Calculated properties

DFT (PBEsol) run on Ru2Ir5Co5 [P3m1, no. 156], +1% biaxial strain in the (10-10) plane (remark: doubtful) finished: magnetic moment per atom = 0.62 μ_B/atom
DFT (PBE) run on LiMnAs [P4/nmm], +0.5% biaxial strain in the (001) plane finished: magnetic moment per atom = 0.00 μ_B/atom
PBE+U run on Co2PbSb3O8 [Ama2, no. 40] finished: magnetic moment per atom = 0.00 μ_B/atom
DFT (PBE) run on BiVO3 [P4mm, no. 99] finished: magnetic moment per atom = 0.37 μ_B/atom
DFT (PBE) run on Fe5B2Si [I4/mcm, no. 140], -2.4% biaxial strain in the (001) plane, other dimensions held finished: magnetic moment per atom = 1.00 μ_B/atom; vs experiment: Fe5B2Si (I4/mcm): net moment = 1.13 μB/atom (at 5 K, from the magnetisation in 5 T, on a polycrystal)
DFT (PBEsol) run on SrLaFe2O6 [P4/mmm, no. 123], spins ferromagnetic finished: magnetic moment per atom = 0.63 μ_B/atom
WC run on L10 NiFe [P4/mmm] finished: magnetic moment per atom = 1.63 μ_B/atom; vs experiment: Fe0.5Ni0.5 (alloy, Fm-3m): saturation moment per atom = 1.56 μB (single crystal, 300 K, disordered, volume magnetization)
vdW-DF-cx run on La2TiFeO6 [Fm-3m, no. 225] finished: magnetic moment per atom = 0.40 μ_B/atom
DFT-LDA run on FeOF [Pmn21, no. 31] finished: magnetic moment per atom = 0.00 μ_B/atom
rSCAN run on La2Co2O3Se2 [I4/mmm, no. 139], spins ferromagnetic finished: magnetic moment per atom = 0.67 μ_B/atom
DFT (PBE) run on Ba2CuCrF8 [Fmmm, no. 69], -1.5% biaxial strain in the (100) plane finished: magnetic moment per atom = 0.38 μ_B/atom
PBE+U run on spinel Mg2VO4, spins alternating (001) planes finished: magnetic moment per atom = 0.00 μ_B/atom
DFT-LDA run on PdFe [Pm-3m] (remark: not the ground state) finished: magnetic moment per atom = 1.64 μ_B/atom; vs experiment: PdFe (alloy, Fm-3m): saturation moment per atom = 1.685 μB (magnetic induction)
PBE+U run on LiCoRe2O8 [C2/c, no. 15] finished: magnetic moment per atom = 0.17 μ_B/atom
PBE+U run on LiV6O15F [Amm2] finished: magnetic moment per atom = 0.00 μ_B/atom
PBE+U run on MnBiSbTe4, nanosheet, +3.6% biaxial strain in its plane finished: magnetic moment per atom = 0.71 μ_B/atom